PET-OMat-S (machine-learned potential) run on Ir1 V5 (Cmmm, no. 65), external pressure of 2 GPa finished: atomic volume = 13.4 A^3/atom
vdW-DF run on Al1 Na1 Se4 Zn2 (I-42m, no. 121) finished: atomic volume = 26.4 A^3/atom
r2SCAN+rVV10 run on C18H10Cl2N2O4 (P21/c) finished: atomic volume = 9.8 A^3/atom; vs expt.: volume = 10.73 Å³/atom (305 K, diffraction)
r2SCAN run on Ag1 Al2 Cu2 Rh3 (Pmmm, no. 47), under uniaxial strain of +0.8% in the [010] direction finished: atomic volume = 13.4 A^3/atom